formula  space group  case  method  result  expt.
Zr2Co2BiSb  R3m, #160  lead substituting for bismuth, substitution level 1/4  GGA-PBE  a 4.348 Å; lattice constant c 21.44 Å; average of the 4 shortest interatomic distances from the doping site 2.710 Å; relative change in volume per atom 0.098 %  -
Pt2NiCuAl5  P3m1, #156  -  GGA-PBEsol  a 4.043 Å; lattice constant c 10.25 Å; ρ 7.412 g/cm^3; ⟨dNN⟩ 2.459 Å; shortest interatomic distance d_min 2.383 Å  -
NaGeTaO5  C2/c, #15  -  GGA-PBEsol  a 6.871 Å; b-axis lattice constant 8.934 Å; lattice constant c 7.436 Å  a = 6.843, b = 8.916, c = 7.417 Å (diffraction structure determination, on the paper's own axes)
AgCl  R-3m, #166  with -3% equibiaxial strain applied parallel to (111)  GGA-PBE  a 3.845 Å; lattice constant c 10.14 Å  -